| Compound | Space group | System | observed | Theory | Remark | Result |
|---|---|---|---|---|---|---|
| Ca3Ag2 | Immm | - | - | PET-OMAD-S (machine-learned potential) | - | lowest optical phonon at the zone centre (negative if imaginary) 56.15 cm⁻¹ |
| SrLaAsS | R3m | - | - | PBEsol | - | bulk modulus 58 GPa |
| Ag2CuNi | C2/m, monoclinic | - | - | EAM (force field) | - | highest zone-centre vibration of the computed cell 226.0 cm⁻¹; energy of mixing from NiCu3 and NiAg3 in the R-3m structure 62.42 meV/atom |
| Al2Ti3W | P4/mmm, tetragonal | - | - | HSE06 | - | density of states within about 0.4 eV of the Fermi level 0.431 states/eV per atom |
| L12 NbZn3 | Pm-3m | - | - | PBEsol+DMFT | - | largest lasting moment of a d shell in the paramagnet 0.143 μB; largest instantaneous moment of a d shell 1.778 μB; mass enhancement of the quasiparticles 1.138 |
| Ca2GeS3 | P-3m1, trigonal | - | - | r2SCAN | - | hole mass (harmonic mean over directions) 0.672 m_e |
| Sc3AlN4 | I4/mmm | - | - | MS0 | - | computed band gap 0.90 eV |
| Ba2O5Y2 | Ima2, orthorhombic | - | - | HSE06 | - | energy of formation -3.19 eV per atom |
| CuRhZn4 | I4/mmm, tetragonal | - | - | r2SCAN | - | lowest optical phonon at the zone centre (negative if imaginary) 57.09 cm⁻¹ |
| Ba3NP | P63/mmc, hexagonal | - | - | HISS | - | volume 29.3 Å³ per atom |
| SSe2Zn3 | P3m1, trigonal | - | - | HSE06 | - | computed band gap 2.48 eV |
| Al2N2Ti3V | P3m1, trigonal | - | - | PET-MAD-S 1.6 (machine-learned potential) | - | lowest optical phonon at the zone centre (negative if imaginary) 106.8 cm⁻¹ |
| IrNi5 | Cmmm, orthorhombic | - | - | SevenNet-l3i5 (machine-learned potential) | - | energy of formation 0.01 eV per atom |
| Hf5W | P4/mmm, tetragonal | - | - | r2SCAN | - | density of states within about 0.2 eV of the Fermi level 1.395 states/eV per atom; Drude plasma energy (mean over directions) 4.837 eV; Drude plasma energy (in the basal plane) 5.496 eV; Drude plasma energy (along c) 3.127 eV; resistivity times mean free path, ρλ (mean over directions) 8.394 10⁻¹⁶ Ω m²; resistivity times mean free path, ρλ (in the basal plane) 6.493 10⁻¹⁶ Ω m² |
| InPSZn | R3m, rhombohedral | - | - | LDA | - | computed band gap 0.67 eV |
| HfPt3Se10Sn | P3m1, trigonal | under 1.5 GPa pressure | - | rVV10 | - | lowest optical phonon at the zone centre (negative if imaginary) 18.50 cm⁻¹ |
| In3RhSc3Si2 | P-62m, hexagonal | - | - | r2SCAN | - | computed band gap 0.00 eV |
| MgZnY | P-62m | - | - | HSE06 | - | energy of formation -0.12 eV per atom |
| Ag2AuPd9 | P-3m1, trigonal | - | - | EAM (force field) | - | transverse speed of sound in a polycrystal 1.853 km/s; elastic Debye temperature 251.7 K |
| Ti3Mo | Immm | - | - | r2SCAN | - | lattice constant a 3.194 Å; lattice constant b 4.570 Å; lattice constant c 9.111 Å; density 5.982 g/cm³; mean distance to the nearest neighbour 2.639 Å |
| MnNi7 | Fm-3m | -2.25% biaxial strain in the (001) plane, other dimensions held | - | HSE06 | doubtful: the cells may be in different spin or electronic states, so their differences needn't come from the stated change | density of states within about 0.2 eV of the Fermi level 0.392 states/eV per atom; spin polarisation near the Fermi level -43.05 %; largest spin moment on one atom 3.898 μB; energy relative to the unstrained cell 10.46 meV/atom; mean in-plane stress, positive in tension -9.013 GPa |
| AsB3N2 | P3m1, trigonal | under 2 GPa pressure | - | r2SCAN | - | resistivity from phonons at 300 K (in the basal plane) 21.30 μΩ cm; resistivity from phonons at 300 K (along c) 39.01 μΩ cm; electron-phonon coupling constant λ 0.305; electrons' mean free path at 300 K 14.29 nm |
| Cu4LiZr | F-43m, cubic | shear strain of +3% between the [110] and [001] directions | - | PBEsol | - | lowest optical phonon at the zone centre (negative if imaginary) 112.6 cm⁻¹ |
| GaVO4 | P2/c | - | - | PBEsol | without LO-TO splitting | top optical phonon 816 cm⁻¹ |
| AlInZr2 | Pmmm, orthorhombic | - | - | PET-OMAD-S (machine-learned potential) | without LO-TO splitting | top optical phonon 269 cm⁻¹ |
| Br6PdSr | R-3, rhombohedral | - | - | PET-MAD-S 1.6+D3(BJ) (machine-learned potential) | - | volume 29.7 Å³ per atom |
| As4Mo2TaW | Pmm2, orthorhombic | in the unit cell of TaWMo2P4 | - | r2SCAN | - | electron-phonon coupling constant λ 0.265; electrons' mean free path at 300 K 8.641 nm |
| GaN5Sc4 | C2/m, monoclinic | - | - | r2SCAN | - | energy of formation -1.76 eV per atom |
| rhombohedral boron nitride | - | uniaxially strained by -1.5% along [11-20] | BN (hexagonal (layered), P63/mmc): smallest direct gap 6.42 eV (film, 300 K, photocurrent excitation spectroscopy) | HSE06 | - | computed smallest direct gap 6.143 eV |
| dicalcium nitride hydride | R-3m, rhombohedral | - | - | RPA@r2SCAN | - | energy of formation -0.84 eV per atom |
| Al4V3 | Immm, orthorhombic | - | - | PBEsol | - | volume 14.2 Å³ per atom |
| Au3Ca2Sr | P4/mmm, tetragonal | - | - | PET-OMAD-S (machine-learned potential) | - | shear modulus (Hill average) 21.79 GPa; Young's modulus (Hill average) 57.13 GPa; elastic constant C11 74.62 GPa; elastic constant C12 37.52 GPa; elastic constant C13 38.49 GPa; elastic constant C33 75.56 GPa |